hybrid DFT (HSE06) gives a neutral Mn-on-Pd antisite in MnPdCu4 (space group F-43m) (24-atom cell) a near-Fermi-level density of states (DOS, window half-width ≈ 0.4 eV) of 0.302 states/eV per atom, a spin polarization near the Fermi level of -15.16 %, a total magnetization of the cell of 23.15 μB and a maximum local spin moment of 4.505 μB.

DFT (PBEsol) gives the (11-20) surface of delafossite PdCoO2 (space group R-3m) (8.4 Å film) an avg. NN distance r_NN of 1.886 Å, a z_max − z_min of the slab's atomic positions of 7.016 Å and a minimum interatomic distance of 1.807 Å.

DFT (r2SCAN) gives the (010) surface of MgY3Pd2CuAl2 (space group Amm2) (12.3 Å film) a work function φ of 2.93 eV.

optPBE-vdW predicts that tetragonal TaRu has a near-Fermi-level density of states (DOS, window half-width ≈ 0.4 eV) of 1.003 states/eV per atom.

r²SCAN+rVV10 gives AuAsTe (space group C2/m, monoclinic) a near-Fermi-level density of states (DOS, window half-width ≈ 0.2 eV) of 0.243 states/eV per atom.

DFT (r2SCAN) predicts that the (100) facet of Ti₅Ge (space group Cmmm, orthorhombic) (film 7.8 angstroms in thickness) has a near-Fermi-level density of states (DOS, window half-width ≈ 0.2 eV) of 1.151 states/eV per atom.

TASK predicts that the (101) facet of Mg₅Au₃ (space group I4/mcm, tetragonal) (film 11.9 angstroms in thickness) has a near-Fermi-level density of states (DOS, window half-width ≈ 0.2 eV) of 0.294 states/eV per atom.

DFT (LDA) gives Cd substituting for Al (site 3 of 3) in Sc6InAl5 (space group C2/m) (1 in 10) a near-Fermi-level density of states (DOS, window half-width ≈ 0.4 eV) of 0.591 states/eV per atom.

DFT (PBEsol) predicts that an Au dopant on an Ag site in Zr₄Ag (space group I4/mmm, tetragonal) (1-in-5 replacement) has an energy of substitution of -0.97 eV.

DFT (r2SCAN) predicts that the (110) surface of TiAuAl (space group I4mm) (6.2 Å film) has a near-Fermi-level density of states (DOS, window half-width ≈ 0.2 eV) of 0.810 states/eV per atom.

vdW-DF-cx predicts that a neutral missing O atom (site 3 of 4) in Mg₇NiO₈ (space group P4/mmm, tetragonal) (32 atoms per supercell, pure elements as reference) (remark: doubtful: it includes the strain energy of another functional's geometry) has a defect formation energy of 7.07 eV.

r²SCAN+SOC gives the (110) facet of Ti₂MoAu (space group Fm3̄m, cubic) (film 8.9 angstroms in thickness) (remark: doubtful: it includes the strain energy of another functional's geometry) a surface energy per unit area of 2.12 J/m^2.

hybrid DFT (HSE06) gives a S dopant on an As site (site 1 of 3) in In₃Ga₂AlAs₆ (space group P1, triclinic) (1-in-18 replacement) a calculated largest spacing between adjacent energy levels near the Fermi level of 0.761 eV and a calculated energy separation between the highest filled and lowest empty states of 0.000 eV.

hybrid DFT (HSE06) gives Pb₂Sn₂S₃Se (space group Pm, monoclinic) a calculated energy separation between the highest filled and lowest empty states of 0.180 eV.

DFT (LDA) gives the (101̄1) facet of hexagonal Ti₃Sn (film 6.9 angstroms in thickness) a near-Fermi-level density of states (DOS, window half-width ≈ 0.2 eV) of 1.509 states/eV per atom.

DFT (PBEsol) predicts that the (010) facet of FeCo₅ (space group Cmmm, orthorhombic) (film 21.0 angstroms in thickness) has a surface energy per unit area of 3.03 J/m^2.

GAM predicts that the (100) facet of HfTiNiSi₂ (space group I4̄m2, tetragonal) (film 7.6 angstroms in thickness) (remark: doubtful: it includes the strain energy of another functional's geometry) has a surface energy per unit area of 2.03 J/m^2.

hybrid DFT (HSE06) predicts that TiPdGe (space group P6̄2m, hexagonal) (remark: doubtful: the average over energy may be far from the value at the Fermi level itself, and can even change the other way) has a near-Fermi-level density of states (DOS, window half-width ≈ 0.4 eV) of 0.350 states/eV per atom.

DFT (PBEsol) predicts that ScBi₃Se₆ (space group P2₁/m, monoclinic) has a hole effective mass (harmonic mean over directions) of 0.861 mₑ, a G_VRH of 12.99 GPa, a Young's modulus (Voigt–Reuss–Hill average) of 35.21 GPa, a Hill-averaged Poisson ratio of 0.355 and a longitudinal wave speed c_L in a polycrystal of 2.853 km s⁻¹.

DFT (r2SCAN) gives the (010) facet of Sc₃TaNb₂C₆ (space group C2/m, monoclinic) (film 4.8 angstroms in thickness) an avg. NN distance r_NN of 2.172 Å, a z_max − z_min of the slab's atomic positions of 3.139 Å and a minimum interatomic distance of 2.129 Å.

DFT (r2SCAN) predicts that a La dopant on a Ba site in Ba₃SrAs (space group R3̄m, rhombohedral) (1-in-21 replacement) has an a-axis length of 9.208 Å, a lattice parameter c of 11.25 Å, an average of the 2 shortest interatomic distances from the doping site of 2.949 Å and a lattice volume change on a per-atom basis of -1.305 %.

BEEF-vdW predicts that a neutral Ag-on-Ce antisite in CeAgAs2 (space group P4/nmm) (32-atom cell, from the pure elements) (remark: doubtful: it includes the strain energy of another functional's geometry) has a defect formation energy of 4.01 eV.

HSE06+D3(BJ) gives HfNbS2Te2 (space group P2/m) (remark: doubtful: it includes the strain energy of another functional's geometry) a formation energy from the elements of -1.10 eV per atom.

hybrid DFT (HSE06) predicts that a Bi dopant on a vanadium site in trirutile Ta₂VO₆ (1-in-4 replacement) (remark: not the ground state; doubtful: the moment doesn't fit the electron count, so bands are partly filled on this k-mesh) has a calculated largest spacing between adjacent energy levels near the Fermi level of 1.314 eV, a calculated energy separation between the highest filled and lowest empty states of 0.000 eV, a total magnetization of the cell of 9.249 μB and a maximum local spin moment of 2.574 μB.

PBEsol+DMFT gives Ni2CuSn4 (space group R-3m) a largest screened d-shell local moment in the paramagnetic phase of 0.030 μB, a maximum short-time (τ = 0) d-shell moment of 0.947 μB and a quasi-particle mass in units of the bare band mass of 1.100.

MACE-MPA-0 (machine-learned potential) gives La₂Ni₂Pd₄B (space group I4/mmm, tetragonal) a formation energy from the elements of -0.59 eV per atom.

DFT (r2SCAN) gives a neutral missing Cs atom in Cs₂ZrCl₄Br₂ (space group C2/m, monoclinic) (36-atom supercell) an average outward relaxation of the first-neighbor shell around the defect of 0.032 Å and a largest displacement of a host atom of 0.170 Å.

DFT (r2SCAN) gives the (101̄0) facet of Y₃RhPd₂Sn₃ (space group P6̄2m, hexagonal) (film 19.5 angstroms in thickness) a near-Fermi-level density of states (DOS, window half-width ≈ 0.2 eV) of 0.482 states/eV per atom.

r²SCAN+rVV10 gives the (100) surface of Hf2TaSi2 (space group P4/mbm) (16.9 Å film) a near-Fermi-level density of states (DOS, window half-width ≈ 0.2 eV) of 0.550 states/eV per atom.

DFT (PBEsol) gives a Si dopant on an As site (next to 2 Hf, 4 Pd and 1 Ti) in Hf₂TiPd₄As₄ (space group Pm, monoclinic) (1-in-16 replacement) an energy of substitution of 0.31 eV.

DFT (PBEsol) gives Y₃Pd (space group Pnma, orthorhombic) a calculated VBM–CBM gap of 0.00 eV. Experiment gives it a band gap of 0 eV (metallic, no gap).

r²SCAN+rVV10 predicts that the (101) surface of Mg4NbPd5 (space group P4/mmm) (8.7 Å film) has a work function φ of 3.87 eV.